First-principles data

| Compound | Symmetry | System | observed | Functional | Remark | Result |
|---|---|---|---|---|---|---|
| trigonal ZnMgTe₂ | P3m1 | - | - | r²SCAN | - | formation energy from the elements -0.8 eV atom⁻¹ |
| trigonal FeCdRbCsH₆ | P3m1 | - | - | r²SCAN | - | atomic volume 16 Å³/atom |
| tetragonal Ni₂CoMgB | P4/mmm | - | - | LDA | doubtful: the average over energy may be far from the value at the Fermi level itself, and can even change the other way | average DOS within approximately ±0.2 eV of the Fermi level 0.361 states/eV per atom |
| monoclinic SiSe₂ | P2₁/c | - | SiSe2 (Ibam): volume 28.25 Å³/atom (diffraction) | SevenNet-0+D3(BJ) (machine-learned potential) | - | atomic volume 26 Å³/atom |
| Sn2Zn2SeTe3 | Cm | - | - | PBEsol | - | formation energy from the elements -0.3 eV atom⁻¹ |
| orthorhombic NbAlO₄ | Cmcm | - | - | GW (G0W0 from r²SCAN) | - | calculated VBM–CBM gap 5.9 eV |
| tetragonal Ir₃Si | I4/mcm | (110)-plane biaxial strain: -3% | - | PET-MAD-S 1.6 (machine-learned potential) | - | atomic volume 13 Å³/atom |
| monoclinic Co₃Pt₂Mn | C2/m | - | - | PBEsol+DMFT | - | max. long-lived d moment (PM state) 3.226 μB; largest unscreened (instantaneous) d-shell local moment 3.480 μB |